Crystal  Symmetry  Case  Functional  Remark  ω_max(Γ) [1/cm]  lab value
VCr  Pm-3m  -  PBEsol  without LO-TO splitting  324  -
sodium aluminum silicide (NaAlSi)  P4/nmm, no. 129  +0.75% equibiaxial strain in (001)  PBEsol  without LO-TO splitting  393  -
strontium lanthanum tantalum oxide (Sr2LaTaO6)  Pmm2, no. 25  -  SevenNet-0 (machine-learned potential)  without LO-TO splitting  775  -
molybdenum sulfide (MoS2)  -  2D form  Stillinger-Weber (force field)  without LO-TO splitting  506  -
delafossite CuInO2  R-3m, no. 166  -  PBE+D4  without LO-TO splitting  645  highest zone-centre phonon 678 cm⁻¹ (3-layer polytype, powder, Raman)
gallium phosphide (GaP)  -  -  LDA  without LO-TO splitting  373  highest zone-centre phonon 367.3 cm⁻¹ (zinc blende, 300 K, Raman scattering)
vacancy-ordered double perovskite Br6K2Sn  Fm-3m, no. 225  -  PET-MAD-S 1.6 (machine-learned potential)  without LO-TO splitting  216  -
hunchunite (Au2Pb)  -  +1.6% equibiaxial strain in (001)  LDA  doubtful: the k-mesh, or the interpolation on it, may be too coarse; without LO-TO splitting  194  -
cubic O3SrTi  -  -3% strain applied along the [001] axis  PBEsol  without LO-TO splitting  603  unstrained O3SrTi (cubic perovskite, Pm-3m): highest zone-centre phonon 546.1 cm⁻¹ (single crystal, 300 K, FTIR reflectivity)
Ge3Si  R3m, no. 160  [0001]–[11-20] shear strain: +2.4%  PBEsol  without LO-TO splitting  398  -
Al3As2P  I-4m2, no. 119  -  r²SCAN  without LO-TO splitting  434  -
gallium sulfide (GaS)  -  2D form, under an in-plane biaxial strain of +1.2%  RPBE  without LO-TO splitting  340  -
niobium selenide (NbSe2)  -  2D form  PET-OMat-S (machine-learned potential)  without LO-TO splitting  283  -
zirconium niobium silicide (ZrNb3Si4)  Pmm2, no. 25  -  PET-OMat-S (machine-learned potential)  without LO-TO splitting  387  -
AuCuSnBi intermetallic  P3m1, no. 156  +1% equibiaxial strain in (11-20)  SevenNet-l3i5 (machine-learned potential)  without LO-TO splitting  144  -
WSSe  -  sheet, +0.8% biaxial strain in its plane  PBEsol  without LO-TO splitting  415  -